{"compound": "CaMgAg", "space_group": "I4mm, tetragonal", "method": "SCAN", "volume [Å³/atom]": 23.9}
{"compound": "wurtzite ZnO", "space_group": "P63mc", "system": "-2.4% biaxial strain in the (10-10) plane", "method": "MACE-MPA-0 (machine-learned potential)", "volume [Å³/atom]": 12.1, "experimental value": "unstrained ZnO (P63mc): volume 11.80 Å³/atom (diffraction)"}
{"compound": "Pd2Sn3", "space_group": "P-3m1", "method": "r²SCAN", "volume [Å³/atom]": 21.5}
{"compound": "TaNb3AsSb3", "space_group": "Pmm2, orthorhombic", "method": "OFR2", "volume [Å³/atom]": 20.0}
{"compound": "In2B2P3As", "space_group": "R3m, rhombohedral", "method": "LDA", "volume [Å³/atom]": 17.8}
{"compound": "Mg2Bi2AsP", "space_group": "C2", "method": "HSE06", "volume [Å³/atom]": 27.1}
{"compound": "AuGePSe", "space_group": "R3m, rhombohedral", "method": "r²SCAN", "volume [Å³/atom]": 22.8}
{"compound": "BaAgCuZn", "space_group": "R3m, rhombohedral", "method": "SevenNet-l3i5 (machine-learned potential)", "volume [Å³/atom]": 25.1}
{"compound": "CdI2-type palladium ditelluride", "system": "-1% uniaxial strain along [11-20]", "method": "GGA-PBEsol", "volume [Å³/atom]": 23.8, "experimental value": "unstrained PdTe2 (P-3m1): volume 23.90 Å³/atom (113 K, diffraction)"}
{"compound": "BaCaBeSb2", "space_group": "Cmc21, orthorhombic", "system": "at 1 GPa", "method": "PET-MAD-S 1.6+D3(BJ) (machine-learned potential)", "volume [Å³/atom]": 28.7}
{"compound": "ZrTa2C", "space_group": "Cmmm, orthorhombic", "system": "-1% biaxial strain in the (001) plane", "method": "HISS", "volume [Å³/atom]": 15.9}
{"compound": "platinum digermanide", "space_group": "Pnnm, orthorhombic", "system": "+3.6% uniaxial strain along [001]", "method": "BEEF-vdW", "volume [Å³/atom]": 18.9, "experimental value": "unstrained PtGe2 (Pnnm): volume 17.39 Å³/atom (diffraction)"}
{"compound": "BNbO4", "space_group": "I41/amd", "method": "GGA-PBEsol", "volume [Å³/atom]": 8.8, "experimental value": "volume 8.81 Å³/atom (diffraction)"}
{"compound": "zinc-blende beryllium selenide", "system": "at 20 GPa", "method": "r²SCAN+D4", "volume [Å³/atom]": 14.3}
{"compound": "SnP", "space_group": "R3m", "method": "rVV10", "remark": "doubtful: it relaxed to a cell whose proportions differ from the given one's by over 8%", "volume [Å³/atom]": 27.6}
{"compound": "YZn2Ga2", "space_group": "I4/mmm", "method": "SevenNet-l3i5 (machine-learned potential)", "volume [Å³/atom]": 18.6}
{"compound": "BiAsSe3", "space_group": "R3m", "system": "at 1 GPa", "method": "MACE-MPA-0+D3(BJ) (machine-learned potential)", "volume [Å³/atom]": 24.7}
{"compound": "Sc3Mn2Pd", "space_group": "P4/mmm, tetragonal", "method": "SevenNet-0 (machine-learned potential)", "remark": "doubtful: it relaxed to a cell whose proportions differ from the given one's by over 8%", "volume [Å³/atom]": 17.1}
{"compound": "NbRh2Hg", "space_group": "I4/mmm, tetragonal", "system": "-2% biaxial strain in the (001) plane", "method": "r²SCAN", "volume [Å³/atom]": 15.7}
{"compound": "Sc2PN", "space_group": "P4/mmm, tetragonal", "system": "at 1.5 GPa", "method": "PET-OMat-S (machine-learned potential)", "volume [Å³/atom]": 15.2}
{"compound": "BaSrNb2O6", "space_group": "Fm-3m, cubic", "system": "at 2.5 GPa", "method": "r²SCAN", "volume [Å³/atom]": 13.3}
{"compound": "LaPt5P", "space_group": "P4/mmm, tetragonal", "method": "optB88-vdW", "volume [Å³/atom]": 17.9}
{"compound": "Ti3NbAl2C2", "space_group": "P3m1, trigonal", "method": "GGA-PBEsol", "volume [Å³/atom]": 13.8}
{"compound": "Ga3AlPAs3", "space_group": "Pmm2", "method": "GFN1-xTB (tight binding)", "volume [Å³/atom]": 23.1}
{"compound": "Zr2Pt2GaSb", "space_group": "I-42d, tetragonal", "system": "+2.4% uniaxial strain along [110]", "method": "r²SCAN", "volume [Å³/atom]": 20.9}
{"compound": "Hf2SnSiO8", "space_group": "Cmm2, orthorhombic", "method": "BEEF-vdW", "volume [Å³/atom]": 11.5}
{"compound": "TaNb2Mo", "space_group": "Immm, orthorhombic", "method": "PET-MAD-S 1.6 (machine-learned potential)", "volume [Å³/atom]": 17.6}
{"compound": "TaTi3Si8", "space_group": "C222", "method": "r²SCAN", "volume [Å³/atom]": 14.1}
{"compound": "MgZnO2", "space_group": "P-6m2, hexagonal", "method": "GGA-PBEsol", "volume [Å³/atom]": 11.2}
{"compound": "Au5Al3", "space_group": "Cmmm, orthorhombic", "method": "vdW-DF-cx", "volume [Å³/atom]": 16.5}
{"compound": "CrCo2Ni2", "space_group": "C2/m", "method": "GGA-PBEsol", "remark": "doubtful", "volume [Å³/atom]": 10.4}
{"compound": "NaLa2TaO6", "space_group": "P21/c", "method": "PET-MAD-S 1.6 (machine-learned potential)", "volume [Å³/atom]": 13.8}